DFT results

Within r2SCAN, Ga3 Zn1 Zr2 (Cm) is found to have a volume per atom of 17.3 A^3/atom.
Within r2SCAN, Hf5O2N5 (C2/m) is found to have a volume per atom of 11.6 A^3/atom.
Within r2SCAN, Hf2 Ru1 Tc1 (Fm-3m) is found to have a volume per atom of 16.9 A^3/atom.
La2CuSi2 (C2/m) was studied in r2SCAN, where its volume per atom equals 22.7 A^3/atom.
C1 Pt1 Zr3 (Cmcm) was studied in HSE06, where its volume per atom equals 17.5 A^3/atom.
CsCl-type LaMg was studied in r2SCAN, where its volume per atom equals 31.5 A^3/atom. Experiment gives it a volume of 31.17 Å³/atom (diffraction).
scheelite-type ZrGeO₄ was studied in HSE06, where its volume per atom equals 10.4 A^3/atom. In the lab, it shows a volume of 10.41 Å³/atom (diffraction).
Within r²SCAN+rVV10, Pb3 Si1 (P-4m2) is found to have a volume per atom of 35.0 A^3/atom.
Ba4 O6 Pb1 (R-3c) was studied in r2SCAN, where its volume per atom equals 18.7 A^3/atom.
Mo2 O9 Te1 Tl2 (P2₁/c) was studied in r²SCAN+rVV10, where its volume per atom equals 16.1 A^3/atom.
Mg1 N4 Ti3 (I4/mmm) was studied in r2SCAN, where its volume per atom equals 9.5 A^3/atom.
Ta (Im-3m) was studied in r2SCAN, where its volume per atom equals 18.1 A^3/atom. In the lab, it shows a volume of 18.01 Å³/atom (diffraction).
Ba2 Pt1 Sb2 (C2/m) was studied in r²SCAN+rVV10, where its volume per atom equals 33.3 A^3/atom.
Ge1 Mo3 (P4₂/nbc) was studied in r2SCAN, where its volume per atom equals 15.4 A^3/atom.
Nb3 Ta3 Ti1 (P2₁/m) was studied in r2SCAN, where its volume per atom equals 17.9 A^3/atom.
Within r2SCAN, β-MgMoO4 (C2/m) is found to have a volume per atom of 13.4 A^3/atom. Experimentally, it has a volume of 13.23 Å³/atom (293 K, diffraction).